Simulation summary

Formula & Space group & Case & Theory & Remark & Work function [eV] & lab value \\
\hline
ZnVO3 & Pnma & (100) surface, 7.7 Å film & r2SCAN+D3(BJ) & - & 4.8 & - \\
InMnNi2 & #225 & (110) surface plane, 8.4 Å film & GGA-PBEsol & - & 4.6 & - \\
RuNi4Al5 & P4/mmm & (101) surface, 11.4 Å film & HSE06 & - & 4.4 & - \\
NiCu3 & Pmmn & (001) surface, 12.9 Å film & r²SCAN & - & 4.8 & - \\
CaY2Te3 & - & (010) film, about 9 Å thick, with Pb for the outermost Ca & LDA & - & 3.4 & - \\
IrZrScMg & #216 & (110) surface plane, 18.8 Å film & HSE06 & doubtful: the cells may differ in a second way, such as a distortion that only some of them made, so their differences needn't come from the stated change & 3.0 & - \\
Ga4Co3 & #166 & (0001) surface plane, 19.2 Å film & HSE06 & - & 4.6 & - \\
Sn2In4Au3 & #119 & (100) surface plane, 4.6 Å film & r²SCAN & - & 4.2 & - \\
SnNiSb & #31 & (100) surface plane, 10.3 Å film & mBEEF & - & 4.6 & - \\
AlCu4 & #164 & (10-10) surface plane, 9.1 Å film & GGA-PBEsol & - & 4.5 & - \\
BaPdAgZn & - & (11-20) film, about 9 Å thick, with Au for the outermost Ag & mBEEF & - & 3.3 & - \\
Au2YbSi2 & #139 & (100) surface plane, 10.6 Å film & GGA-PBEsol & - & 4.4 & - \\
AlInPd2 & - & (110)-cut slab, about 9 Å thick, with Hf for the outermost Al & GGA-PBEsol & - & 4.2 & - \\
ThN (thorium nitride) & - & (001)-cut slab, about 13 Å thick & r²SCAN & - & 1.8 & - \\
In5Sr & #65 & (100) surface plane, 9.4 Å film & WC & - & 3.4 & - \\
ZnNiIrBa & #160 & (11-20) surface plane, 8.5 Å film & r²SCAN & - & 3.2 & - \\
La3Ni2N3P2 & I4/mmm & (100) surface, 7.5 Å film & r2SCAN+rVV10 & - & 2.9 & - \\
Al4Cu3Mn & #123 & (110) surface plane, 4.1 Å film & r²SCAN & - & 4.4 & - \\
MoTe2 (molybdenum(IV) telluride) & #11 & 2D slab, 1 layer & r2SCAN+D3(BJ) & - & 4.7 & MoTe2 (1T' (monoclinic), P21/m): work function = 4.5 eV (film, UPS) \\
Cu2InSn & Pmmn & (001) surface, 14.3 Å film & HSE12s & - & 3.8 & - \\
Hf3Te2 & #139 & 2D slab, 1 layer & rVV10 & - & 4.2 & - \\
Pd2PtFe3 & #47 & (110) surface plane, 6.5 Å film & GGA-PBEsol & - & 5.0 & - \\
CrRh2 & P63/mmc & (0001) surface, 6.4 Å film & GGA-PBEsol & doubtful & 4.8 & - \\
2H-TaS2 & P63/mmc & sheet, 1 layer & r²SCAN & - & 6.1 & TaS2 (P63/mmc): work function = 5.6 eV \\
TaZr3C2N2 & #166 & (11-20) surface plane, 8.0 Å film & SG4 & - & 2.9 & - \\
Ni4Co & #87 & (101) surface plane, 8.8 Å film & HISS & doubtful: the cells may be in different spin or electronic states, so their differences needn't come from the stated change & 4.0 & - \\
Hf2IrCo2 & - & (100) film, about 10 Å thick (on the ordered crystal's own axes), with Ni for the outermost Co & GGA-PBEsol & - & 3.7 & - \\
VIr2Al8 & Immm & (001) surface, 16.6 Å film & TM & - & 4.7 & - \\
Rh2MnSb & #139 & (100) surface plane, 8.2 Å film & BLYP & - & 3.8 & - \\
Bi2La3Te & #71 & (010) surface plane, 9.8 Å film & LDA & - & 3.5 & - \\
Y3Au2Ga & P4/mmm & (110) surface, 10.0 Å film & HSE06 & - & 3.5 & - \\
CaCo2P2 & P4/nmm & (100) surface, 7.7 Å film & BEEF-vdW & - & 4.1 & - \\